First-principles data

MoHfN2 (space group P4/mmm) (on the lattice of TiMoN2) was studied in revTPSS, where its calculated VBM–CBM gap equals 0.00 eV. PtCo3RuSi10 (space group Imm2) was studied in DFT-PBEsol, where its atomic volume equals 13.6 Å3/atom. CaCdMg2S4 (space group Cm) was studied in SevenNet-0 (machine-learned potential), where its formation energy from the elements equals -1.32 eV per atom. Within PBE0+D3(BJ)-ATM, In3Ga3Al2N8 (space group Cm) is found to have a calculated VBM–CBM gap of 2.53 eV. Experiment gives unstrained TiSrO3 (I4/mcm) an electron mass of 1.5 m_e (single crystal, quantum oscillations). tetragonal TiSrO3 (space group I4/mcm) (-1% biaxial strain in the (001) plane) was studied in AM05+U, where its effective mass of electrons equals 0.69 m0. Within DFT-PBEsol, SnPbSc2O6 (space group R3) is found to have a formation energy from the elements of -2.52 eV per atom. Within DFT-PBE, MoWSe2Te2 (space group P-6m2) is found to have an effective mass of electrons of 0.71 m0. AgMo (space group Cmmm) (+2% biaxial strain in the (100) plane, other dimensions held) was studied in MACE-MPA-0 (machine-learned potential), where its lowest q = 0 optical phonon frequency ν_opt (minus sign if imaginary) equals 70.88 1/cm. In the lab, MoTe2 (P63/mmc) shows a volume of 24.96 Å³/atom (diffraction). α-MoTe2 was studied in DFT (LDA), where its atomic volume equals 23.7 Å3/atom. HfSnS4 (space group P-3m1) was studied in r2SCAN+rVV10, where its effective mass of electrons equals 0.46 m0. SnSi2 (space group Cm) was studied in DFT-PBEsol, where its ⟨dNN⟩ (Sn site, 4-fold coordination) equals 2.590 Å. Within DFT-PBE, W4Se7S (space group Cm) (remark: doubtful) is found to have an effective mass of electrons of 0.46 m0. Nb3TaCN3 (space group Pmm2) was studied in DFT-PBEsol, where its density of states N(E) averaged over approximately EF ± 0.2 eV equals 0.372 states/eV per atom. CuZnO2 (space group P4/mmm) was studied in MACE-MPA-0 (machine-learned potential), where its elastic stiffness constant C44 equals 65.17 GPa, its Poisson's ratio (Hill) equals 0.400, its longitudinal wave velocity of the polycrystalline aggregate equals 5.857 km/s, its transverse sound velocity vt of the polycrystalline aggregate equals 2.391 km/s and its elastic Debye temperature θD equals 375.7 K. In the lab, Mn3GaN (Pm-3m) shows an ordered moment of 2.34 μB (cubic, for Mn, 4.2 K). Within DFT-PBE, Mn3GaN (space group Pm-3m) is found to have a density of states N(E) averaged over approximately EF ± 0.2 eV of 0.675 states/eV per atom, a spin polarization near EF of -30.26 % and a largest local spin magnetic moment μ_spin of 0.887 μB. Experimentally, InAs (F-43m) has a volume of 27.79 Å³/atom (diffraction). Within DFT (LDA), wurtzite InAs is found to have an atomic volume of 27.6 Å3/atom. Within SevenNet-l3i5 (machine-learned potential), ReZrB4 (space group P-6m2) is found to have an atomic volume of 10.2 Å3/atom. Within DFT (LDA), ZrSSe (space group R3m) is found to have a density of states N(E) averaged over approximately EF ± 0.2 eV of 0.188 states/eV per atom and a ⟨vF⟩ of 1.843 10⁵ m/s. Sb (space group Cmmm) was studied in PET-OMat-S (machine-learned potential), where its total energy with respect to the Pm-3m structure equals 0.50 meV atom⁻¹. In the lab, unstrained AlN (adamantine, P63mc) shows a band gap of 6.2 eV (300 K). Within DFT-HSE06, AlN (-0.8% biaxial strain in the (0001) plane) is found to have a calculated lowest direct bandgap of 5.926 eV. AgNaH2O2 (space group Pma2) (+2.4% biaxial strain in the (010) plane) was studied in vdW-DF-cx (remark: doubtful), where its hole effective mass (harmonic mean over directions) equals 2.470 m0. In experiments on unstrained CdS (P63mc), the shear modulus is 15 GPa and the Young's modulus is 41 GPa (polycrystal, 298 K). Within DFT-PBEsol, CdS (space group F-43m) (on the lattice of CdSe) is found to have a GH of 19.54 GPa, a Hill-averaged Young's modulus of 48.69 GPa, an elastic stiffness constant C11 of 48.82 GPa, an elastic stiffness constant C12 of 23.54 GPa and an elastic stiffness constant C44 of 26.16 GPa. ordered AlAs0.875Sb0.125 (space group Pm) was studied in DFT-r2SCAN, where its atomic volume equals 23.6 Å3/atom. Zr2YKO6 (space group P4/mmm) was studied in MACE-MPA-0 (machine-learned potential) (remark: without LO-TO splitting), where its ω_max(Γ) equals 802 1/cm.